DFT results

TlCu2InCl6 (R-3, no. 148), -2.25% strain applied along the [11-20] axis; GW (G0W0 from r²SCAN); calculated band gap 2.74 eV
Ca4TiN4 (P-1, no. 2), -2% strain applied along the [001] axis; HSE06; calculated band gap 2.52 eV
Hf2Co (I4/mcm, no. 140), at the lattice parameters of Ta2Co; HSE06; calculated band gap 0.00 eV; vs experiment: unstrained Hf2Co (E9_3, Fd-3m): band gap = 0 eV (a metal, no gap)
Cd6S5Te (C2, no. 5); vdW-DF-cx; calculated band gap 0.75 eV
MnTiCl6 (R-3, no. 148), sheared by +2.25% between the [11-20] and [0001] axes; HSE06; calculated band gap 2.77 eV
CsAlTe2 (Immm, no. 71); MS1; calculated band gap 2.12 eV
ordered GaTe0.5Se0.5 (P6_3mc, no. 186); r²SCAN0; calculated band gap 2.15 eV; vs experiment: GaTe0.5Se0.5 (alloy, monoclinic, C2/m): band gap = 1.8 eV (nanostructure, photoluminescence)
LiZn2AlSe4 (I-4), on the lattice of LiCd2AlSe4; HSE06; calculated band gap 2.50 eV
wurtzite GaP (P63mc), at 6 GPa; HSE06; calculated band gap 2.15 eV; vs experiment: GaP (P63mc): band gap = 2.19 eV (nanostructure, film, 10 K, photoluminescence excitation)
DySnO (P4/nmm); PBEsol+SOC (remark: not the ground state); calculated band gap 0.00 eV
InSnBi (Cm); HSE06; calculated band gap 0.00 eV
AgHgAl2O4 (P-6m2, no. 187), at the lattice parameters of AgAuAl2O4; HSE06; calculated band gap 0.00 eV
C8H7SbTe2 (P21), -1.5% biaxial strain in the (001) plane, other dimensions held; HSE06+D3(BJ); calculated band gap 0.99 eV
C6H11NSe5 (P1, no. 1); HSE06+D3(BJ); calculated band gap 2.37 eV
Co3CuSe4S4 (C2/m), +1.5% shear strain between [010] and [100]; r2SCAN; calculated band gap 0.00 eV
Hg6TeSe5 (P1, no. 1), at the lattice parameters of Cd6TeSe5; r2SCAN; calculated band gap 0.81 eV
ordered Ga0.5Al0.5Sb (Pmm2, no. 25); r²SCANh; calculated band gap 1.36 eV
cesium silver bismuth chloride double perovskite, biaxially strained by -2.25% in the (001) plane; DSH; calculated band gap 3.85 eV; vs experiment: unstrained Cs2AgBiCl6 (elpasolite (double perovskite), Fm-3m): band gap = 2.77 eV (powder, indirect)
NiAg (Pmma, no. 51), non-spin-polarized; HSE06; calculated band gap 0.00 eV
ordered Hg0.75Zn0.25S (Amm2, no. 38), Ima2 ordering; HSE06; calculated band gap 0.91 eV
Zr4MoGe3 (I4/mcm, no. 140); HSE06; calculated band gap 0.00 eV
P4SO6 (P2_1/c, no. 14), P = 3 GPa; rVV10; calculated band gap 2.72 eV
SrEu2Al6Ge6 (P-31m); PBEsol; calculated band gap 0.00 eV
Sr3AlO4F (I4/mcm, no. 140); vdW-DF2; calculated band gap 4.41 eV
Hg4Zn2S3Te3 (P3m1, no. 156), P = 4.5 GPa; B3LYP; calculated band gap 0.60 eV
ordered Sr0.25Ca0.75Cu (P3m1, no. 156), +2% strain applied along the [1-100] axis; HSE06; calculated band gap 0.00 eV
Na2Ge4O9 (Pca21); HSE06; calculated band gap 4.48 eV
AgSnSb (P3m1, no. 156), biaxially strained by +0.5% in the (0001) plane; HSE12s; calculated band gap 0.00 eV
Cs2TeCl2Br4 (I4/mmm, no. 139); r2SCAN; calculated band gap 2.33 eV
tellurite (tellurium dioxide), biaxially strained by -1.5% in the (001) plane; LDA; calculated band gap 2.19 eV; vs experiment: unstrained TeO2 (Pbca): optical gap = 3.7 eV (optical absorption)
InGa5P2As4 (Pm, no. 6), biaxially strained by -1.2% in the (001) plane; r2SCAN; calculated band gap 1.04 eV
SiSbTe3 (Cm, no. 8), ordering with Cm symmetry, 33% of pairs unlike; rev-vdW-DF2; calculated band gap 0.00 eV; vs experiment: SiSbTe3 (R-3): band gap = 0.6 eV (powder, optical absorption edge)